1. monoclinic InSe in C2/m, ultrathin sheet, 1 layer: PBE+D3 E$_{vac}$ − E$_{CBM}$ 3.7 eV; vs measured: InSe (layered, R3m): electron affinity = 4.45 eV (few layers)
2. HfSn2S5Se, sheet: DFT (PBE) E$_{vac}$ − E$_{CBM}$ 5.5 eV
3. zinc-blende GaP in F-43m, (110) surface, 11.7 Å film: revPBE E$_{vac}$ − E$_{CBM}$ 4.0 eV; vs measured: electron affinity = 3.45 eV (single crystal, (110) face, cleaved surface, approximate preliminary value, photoemission)
4. rhombohedral AlInZnO$_{4}$ in R3m, (11$\bar{2}$0)-oriented surface, 6.6 Å film: DFT (PBEsol) E$_{vac}$ − E$_{CBM}$ 4.5 eV
5. monoclinic ZnBa$_{2}$O$_{3}$ in C2/c, (001)-oriented surface, 12.4 Å film: DFT-LDA E$_{vac}$ − E$_{CBM}$ 1.3 eV
6. 4H-SiC in P63mc, (10-10) surface, 10.7 Å film, hydrogen-capped: SCAN E$_{vac}$ − E$_{CBM}$ 2.2 eV
7. monoclinic ordered CaGeSe$_{1.5}$Te$_{1.5}$ in Cm, (010)-oriented surface, 4.8 Å film: PW91 E$_{vac}$ − E$_{CBM}$ 3.6 eV
8. wurtzite-derived ZnSiN$_{2}$, (100)-oriented surface, 7.9 Å film: HSE06@PBE E$_{vac}$ − E$_{CBM}$ 3.1 eV
9. layered hexagonal AlN, (11$\bar{2}$0)-oriented surface, 13.2 Å film: DFT (PBE) E$_{vac}$ − E$_{CBM}$ 2.5 eV; vs measured: AlN (P63mc): electron affinity = 1.9 eV
10. monoclinic CoAs$_{2}$ in P2$_{1}$/c, (010)-oriented surface, 11.6 Å film: r2SCAN+rVV10 E$_{vac}$ − E$_{CBM}$ 5.0 eV
11. orthorhombic Zn$_{2}$BaAs$_{2}$ in Pnma, (010)-oriented surface, 8.4 Å film: DFT-LDA E$_{vac}$ − E$_{CBM}$ 3.3 eV
12. rhombohedral ordered InSe$_{0.5}$S$_{0.5}$ in R3m, ultrathin sheet, 4 layers: TPSS (remark: doubtful) E$_{vac}$ − E$_{CBM}$ 5.1 eV
13. rhombohedral ordered In$_{0.6}$Ga$_{0.4}$P$_{0.2}$As$_{0.8}$ in R3m, (11$\bar{2}$0)-oriented surface, 8.4 Å film: DFT (PBE) E$_{vac}$ − E$_{CBM}$ 4.0 eV
14. monoclinic HfSSe in Cm, ultrathin sheet, 1 layer: rev-vdW-DF2 E$_{vac}$ − E$_{CBM}$ 5.2 eV
15. tetragonal Li$_{4}$OI$_{2}$ in I4/mmm, ultrathin sheet, 1 layer: PBE+D3(BJ) E$_{vac}$ − E$_{CBM}$ 1.5 eV
16. orthorhombic AlCsBr$_{4}$ in Pnma, (100)-oriented surface, 12.6 Å film: r2SCAN meta-GGA E$_{vac}$ − E$_{CBM}$ 2.1 eV